Computed values

According to PET-MAD-S 1.6 (machine-learned potential), ordered GeSe0.25Te0.75 (space group Pm) (remark: without LO-TO splitting) has a highest optical phonon frequency at Γ of 174 cm-1.

Experiment gives NbPt2 (Immm) a volume of 15.60 Å³/atom (diffraction). According to HSE12, NbPt2 (space group Fd-3m) has an average volume per atom of 16.2 Å³ per atom.

At the PET-MAD-S 1.6 (machine-learned potential) level, FrLiHgTe2 (space group I-4m2) shows a heat of formation of -0.89 eV atom⁻¹.

According to LDA, Al2Zr2TeSe (space group P4mm) has an average volume per atom of 20.8 Å³ per atom.

According to PBEsol, CrTi5ZrN7 (space group R3m) has an average volume per atom of 9.5 Å³ per atom.

According to rev-vdW-DF2, InSiS3 (space group P-31m) (+3% uniaxial strain along [1-100], other dimensions held) has an elastic strain energy of 6.443 meV per atom and a longitudinal stress in uniaxial tension (+) or compression (−) of 3.088 GPa.

At the PBEsol level, Ni7Pd2 (space group P-62m) shows a density of states within about 0.2 eV of the Fermi energy of 1.871 states/eV per atom, a spin polarization near the Fermi level of -79.81 %, a Voigt–Reuss–Hill shear modulus of 38.46 GPa, a Young's modulus (Voigt–Reuss–Hill average) of 108.7 GPa, a stiffness matrix element C11 of 289.0 GPa and a stiffness matrix element C12 of 222.2 GPa.

According to HSE06, Cd3MnS3Se (space group Amm2) (+1% biaxial strain in the (001) plane) has a calculated energy gap of 1.88 eV.

According to r2SCAN, Hf3VN (space group C2/m) has a d_avg (Hf site to first-shell neighbours) of 2.203 Å.

According to SevenNet-0 (machine-learned potential), ilmenite CdSnO3 (space group R-3) has an average volume per atom of 13.6 Å³ per atom.

According to MACE-MPA-0 (machine-learned potential), Cd6STe5 (space group C2/m) has a heat of formation of -0.33 eV atom⁻¹.

According to GW (G₀W₀@HSE06), BaPb2Te3 (space group P-3m1) (+0.5% biaxial strain in the (0001) plane) has a calculated energy gap of 1.96 eV.

According to r2SCAN, HfTiMo2O10 (space group P-1) (+0.8% uniaxial strain along [001]) has an elastic strain energy of 0.734 meV per atom and a longitudinal stress in uniaxial tension (+) or compression (−) of 1.959 GPa.

Experimentally, unstrained Ni (fcc, Fm-3m) has a saturation moment per atom of 0.615 μB (ground state). At the r2SCAN-L level, hexagonal close-packed nickel (+3% uniaxial strain along [0001]) shows a net spin moment of 0.65 Bohr magnetons per atom.

At the LDA level, InBi2 (space group P6/mmm) (remark: doubtful) shows a mean carrier speed at the Fermi energy of 10.24 10⁵ m/s.

According to PBEsol+SOC, NiCoAl4 (space group P3m1) (remark: doubtful) has a density of states within about 0.2 eV of the Fermi energy of 0.486 states/eV per atom.

At the HSE06 level, Au2AgCu2Ga2 (space group C2/m) shows a density of states within about 0.2 eV of the Fermi energy of 0.227 states/eV per atom.

At the HSE06 level, LiYbTe2 (space group P4/mmm) shows a ρ of 6.620 g/cm3 and an average nearest-neighbour interatomic distance of 2.943 Å.

According to HSE06, AlHf2NbO8 (space group I-4m2) has a calculated energy gap of 4.15 eV.

At the PET-MAD-S 1.6+D3(BJ) (machine-learned potential) level, C4Br2F6Te (space group C2/c) (at 4.5 GPa) shows an average volume per atom of 14.7 Å³ per atom.

According to r2SCAN, TaMoRu3Co3 (space group P-4m2) has a ρ of 12.12 g/cm3, an average nearest-neighbour interatomic distance of 2.630 Å, a unit cell dimension a of 3.741 Å, a lattice parameter c of 7.412 Å and an average Mo-site bond length (12 nearest neighbors) of 2.640 Å.

At the HSE06 level, SmSF (space group R-3m) shows a net spin moment of 1.67 Bohr magnetons per atom.

As measured, S (Fddd) at ambient pressure has a volume of 25.76 Å³/atom (298 K, diffraction). According to rev-vdW-DF2, elemental sulfur (space group P4_2/mnm) (at 4 GPa) has an average volume per atom of 19.5 Å³ per atom.

At the PBEsol level, Mn2Fe3Co2Pt (space group C2/m) (+3.6% uniaxial strain along [001]) shows an average volume per atom of 12.1 Å³ per atom.

According to r2SCAN+D3(BJ), C6I2N4Se2 (space group P2_1/c) (at 6 GPa) has a unit cell dimension a of 3.507 Å, a b lattice parameter of 7.264 Å, a lattice parameter c of 16.17 Å, a ρ of 4.505 g/cm3, an average nearest-neighbour interatomic distance of 1.504 Å and an average Se-site bond length (2 nearest neighbors) of 1.782 Å.

At the r2SCAN+D3(BJ) level, C7H9NO2S (space group P1) (at 3 GPa) (remark: doubtful: the cell isn't fully relaxed) shows an effective mass of electrons of 1.69 m₀.

According to PBEsol, LiNbO3-type zinc tin trioxide (space group R3c) (+2.4% uniaxial strain along [1-100]) has an effective mass of electrons of 0.18 m₀.

At the r2SCAN+D4 level, C2HCl5 (space group Pnma) (+2.4% uniaxial strain along [001], other dimensions held) shows a calculated energy gap of 4.90 eV.

According to rSCAN, stannic selenide (space group Pa-3) (remark: doubtful) has a density of states within about 0.4 eV of the Fermi energy of 0.486 states/eV per atom.

At the r2SCAN level, WIrO4 (space group Cmmm) shows a first-shell W bond distance (max.) of 2.013 Å.

At the LDA+U level, C14H20MnN2O10 (space group P-1) shows a calculated energy gap of 2.56 eV.

According to rVV10, AlGa3Sn4S4 (space group Pm) (at 1.5 GPa) (remark: doubtful: the cells may differ in a second way, such as a distortion that only some of them made, so their differences needn't come from the stated change) has a density of states within about 0.4 eV of the Fermi energy of 0.331 states/eV per atom.